With DFT-PBE, we obtain for Sr2NbSnO6 (P4/mmm) a volume of 13.9 Å³ per atom. Calculations on Pb2MgS2Se (P-3m1) (+3% biaxial strain in the (0001) plane) with DFT-PBE yield a volume of 25.6 Å³ per atom. Calculations on SiO2 (P6_222) (+2% uniaxial strain along [11-20]) with DFT-PBE yield a volume of 14.1 Å³ per atom. In the lab, unstrained SiO2 (P6222) shows a volume of 13.23 Å³/atom (diffraction). Calculations on Na2LiBi3S6 (P2/m) with DFT-PBE yield a volume of 22.8 Å³ per atom.